With a Pourbaix diagram (r2SCAN, with tabulated energies of ions and oxides), we obtain for LiMgPtAl (space group F-43m) (pH: 7) a driving force to decompose in water at pH 7 and 1.23 V of 4.24 eV per atom, a share of its atoms other than O and H that dissolve or leave as gas at pH 7 and 1.23 V of 50 % and a volume of the solids with oxygen that it turns into at pH 7 and 1.23 V, over its own of 1.3.
Calculations on the (321) surface of Nd3Au3Sb4 (space group I-43d) with r2SCAN+rVV10 (remark: may be polar) yield a surface energy of 1.22 J/m2.
With r²SCAN, we obtain for Sr2CaRh (space group Cmcm) a net moment of 0.00 μB/atom.
Calculations on interstitial B in CoP3 (space group Im-3) with r²SCAN (remark: with the framework broken) yield a binding energy of one added B atom of -2.18 eV.
With r²SCAN, we obtain for the neutral v_O defect in Y3InO6 (space group P1) a change of the net moment by a vacancy of 0.00 μB.
Calculations on a Sc4S5(001) slab (space group I4/m) with r²SCAN yield a work function of 3.40 eV.
Calculations on Li2BeCl4 (space group Pnma) with r²SCAN yield a density of 2.07 g/cm³, an energy above competing phases of -11 meV/atom and a cohesive energy of 3.64 eV/atom.
With r²SCAN, we obtain for Rb3GdBr6 (space group C2) a bulk modulus of 7 GPa.